Simulation summary

NbAs [R3m] was studied in OFR2, where its calculated band gap equals 0.00 eV. Experimentally, NbAs (I41md) has a band gap of 0 eV (a metal, no gap).
TaWTi2S8 [P3m1, No. 156] was studied in HSE06+D3(BJ), where its calculated band gap equals 0.00 eV.